First-principles data

Q: What does r²SCAN give for the (110) surface plane of palladium nickel silicide (PdNiSi2) (Pmm2) (6.8 Å thick)?
A: The density of states within about 0.2 eV of the Fermi level is 0.308 states/eV per atom.

Task: estimate the r²SCAN result for Sn2SiGe3 (P3m1) (remark: doubtful).
Answer: density of states within about 0.2 eV of the Fermi level 0.028 states/eV per atom

Q: What does RPBE give for tetragonal SnP?
A: The density of states within about 0.2 eV of the Fermi level is 0.270 states/eV per atom and the mean Fermi velocity is 12.60 10⁵ m/s.

Q: What does PBEsol give for a (10-10) film of Nb2C (about 8 Å thick, with Mo for the outermost Nb)?
A: The density of states within about 0.2 eV of the Fermi level is 0.785 states/eV per atom.

Q: What does WC give for a (001)-oriented B20 NiSi surface (8.9 Å thick)?
A: The density of states within about 0.2 eV of the Fermi level is 0.316 states/eV per atom.

Task: estimate the r²SCAN result for RuNiAl2 (P4/mmm).
Answer: density of states within about 0.2 eV of the Fermi level 0.327 states/eV per atom and mean Fermi velocity 5.557 10⁵ m/s

Task: estimate the LDA result for a 2D slab of SnTiS2Se2 (P2/m) (2L).
Answer: density of states within about 0.2 eV of the Fermi level 0.259 states/eV per atom

Q: What does PBEsol give for fcc Al?
A: The density of states within about 0.2 eV of the Fermi level is 0.390 states/eV per atom and the mean Fermi velocity is 14.96 10⁵ m/s.

Task: estimate the PBEsol result for a (11-20)-oriented Cu2AsBr surface (P3m1) (8.9 Å thick).
Answer: density of states within about 0.2 eV of the Fermi level 0.517 states/eV per atom

Q: What does PBEsol give for a (111)-oriented film of Nb (thickness of about 8 Å, with substitution of the outermost Nb by Mo)?
A: The density of states within about 0.2 eV of the Fermi level is 1.004 states/eV per atom.

Measurements on CoNi3 (alloy, Fm-3m) find an ordered moment of 1.9 μB (for Co, neutron diffuse scattering).
Task: estimate the PBEsol result for CoNi3 (P63/mmc).
Answer: density of states within about 0.2 eV of the Fermi level 1.530 states/eV per atom, spin polarisation near the Fermi level -78.68 % and largest spin moment on one atom 1.745 μB

Task: estimate the PBE result for TiSe (Pnma).
Answer: density of states within about 0.2 eV of the Fermi level 0.531 states/eV per atom

Task: estimate the PBE result for a (0001)-oriented film of In (thickness of about 8 Å, with substitution of the outermost In by Ag).
Answer: density of states within about 0.2 eV of the Fermi level 0.389 states/eV per atom

Q: What does BLYP give for a (100)-oriented NiPdGeSi surface (Pmn2_1) (6.9 Å thick)?
A: The density of states within about 0.2 eV of the Fermi level is 0.430 states/eV per atom.

Q: What does PBE give for the (11-20) surface plane of Sc4CdPb intermetallic (P-6m2) (7.5 Å thick)?
A: The density of states within about 0.2 eV of the Fermi level is 1.591 states/eV per atom.

Q: What does PBE give for a (11-20)-oriented Ti2NCl surface (P-6m2) (7.5 Å thick)?
A: The density of states within about 0.2 eV of the Fermi level is 0.804 states/eV per atom.

Q: What does PBE give for the (010) surface plane of rubidium ruthenium germanide (RbRu2Ge2) (Fddd) (5.3 Å thick)?
A: The density of states within about 0.2 eV of the Fermi level is 1.027 states/eV per atom.

Q: What does LDA give for orthorhombic PtSi (Pnma)?
A: The density of states within about 0.2 eV of the Fermi level is 0.246 states/eV per atom.

Q: What does PBEsol give for the (11-20) surface plane of lanthanum yttrium antimonide (LaYSb2) (R-3m) (9.0 Å thick) (remark: doubtful)?
A: The density of states within about 0.2 eV of the Fermi level is 0.253 states/eV per atom.

Q: What does BLYP give for the (10-10) surface of δ′-NbN (P63/mmc) (7.7 Å film)?
A: The density of states within about 0.2 eV of the Fermi level is 0.464 states/eV per atom.

Q: What does PBE give for nickel oxide (NiO) (Fm-3m) (remark: doubtful)?
A: The density of states within about 0.2 eV of the Fermi level is 0.909 states/eV per atom and the mean Fermi velocity is 4.208 10⁵ m/s.

Q: What does PBEsol give for a (11-20)-oriented ZrTi2CN2 surface (P3m1) (7.7 Å thick)?
A: The density of states within about 0.2 eV of the Fermi level is 0.376 states/eV per atom.

Q: What does PBEsol give for AuAg3 (R-3m)?
A: The density of states within about 0.2 eV of the Fermi level is 0.267 states/eV per atom and the mean Fermi velocity is 13.34 10⁵ m/s.

Q: What does PBE give for the (11-20) surface plane of barium platinum gold arsenide (Ba2PtAuAs2) (P-6m2) (8.8 Å thick)?
A: The density of states within about 0.2 eV of the Fermi level is 0.593 states/eV per atom.

Q: What does PBE give for the (10-10) surface of TiNbRu4Al2 (R-3m) (3.8 Å film)?
A: The density of states within about 0.2 eV of the Fermi level is 0.953 states/eV per atom.

Q: What does PBE give for a (0001)-oriented film of ordered Mg0.75Cd0.25 (thickness of about 10 Å, with substitution of the outermost Cd by Au) (remark: doubtful)?
A: The density of states within about 0.2 eV of the Fermi level is 0.424 states/eV per atom.

Task: estimate the PBE result for a (001)-oriented beta-Ni4Mo surface (7.0 Å thick).
Answer: density of states within about 0.2 eV of the Fermi level 1.019 states/eV per atom

Q: What does LDA give for a (010)-oriented NiPtGeSi surface (P2_1/m) (3.5 Å thick)?
A: The density of states within about 0.2 eV of the Fermi level is 0.395 states/eV per atom.

Task: estimate the PBE result for the (100) surface plane of iron molybdenum silicide (FeMoSi2) (P2_1) (13.9 Å thick).
Answer: density of states within about 0.2 eV of the Fermi level 0.785 states/eV per atom, spin polarisation near the Fermi level -1.84 % and largest spin moment on one atom 1.705 μB

Q: What does PBE give for the (110) surface plane of TaW2Mo2 intermetallic (I4/mmm) (4.5 Å thick)?
A: The density of states within about 0.2 eV of the Fermi level is 1.167 states/eV per atom.

Q: What does r²SCAN give for the (001) surface of MgAg2 (Immm) (4.4 Å film)?
A: The density of states within about 0.2 eV of the Fermi level is 0.338 states/eV per atom.

Q: What does PW91 give for the (110) surface of NbC (F-43m) (5.1 Å film)?
A: The density of states within about 0.2 eV of the Fermi level is 0.559 states/eV per atom.